Br2Fe2O5Sr3 in I4/mmm, under uniaxial strain of +0.75% in the [001] direction
functional: PBE+D3(BJ)
⟨ε⊥⟩: -0.095 %

ordered GaP0.5As0.5 in P3m1
functional: DFT (PBEsol)
volume: 21.3 Å^3/atom

CGe2Sn in P-6m2
functional: AM05
volume: 19.3 Å^3/atom

ordered HgTe0.5S0.5 in P4/mmm, at a pressure of 1 GPa
functional: revTPSS
density of states within about 0.2 eV of the Fermi energy: 0.425 states/eV per atom
average band velocity magnitude at EF: 6.928 10⁵ m/s

platinum nickel germanide PtNi3Ge4 in Pmc21, +4.5% [100] uniaxial strain, lateral dimensions fixed
functional: WC
remark: doubtful
E_strained − E_unstrained: 16.25 meV/atom

cesium platinum cobalt fluoride CsPtCoF6 in Imma
functional: r2SCAN meta-GGA
maximum spin magnetic moment on a single atom: 2.770 Bohr magnetons

hafnium niobium sulfide HfNbS4, isolated sheet
functional: r2SCAN meta-GGA
WF: 5.45 eV

YNbO4 in P2/c, +1.6% biaxial strain in the (001) plane
functional: PET-MAD-S 1.6 (machine-learned potential)
volume: 12.5 Å^3/atom
measured: unstrained YNbO4 (C2/c): volume = 12.36 Å³/atom (diffraction)

CoGe2Pd3Si2 in Pm, at a pressure of 3 GPa
functional: DFT (PBEsol)
calculated Eg: 0.00 eV

MoSeTe in P63mc
functional: DFT-LDA
calculated lowest direct bandgap: 1.288 eV

Si4Ge2CSn in P3m1, P3m1 order with 27% unlike pairs
functional: DFT (PBE)
formation energy: 0.36 eV/atom

aragonite CaCO3 in Pnma
functional: GLLB-SC
remark: doubtful
hole effective mass (harmonic mean over directions): 1.731 m₀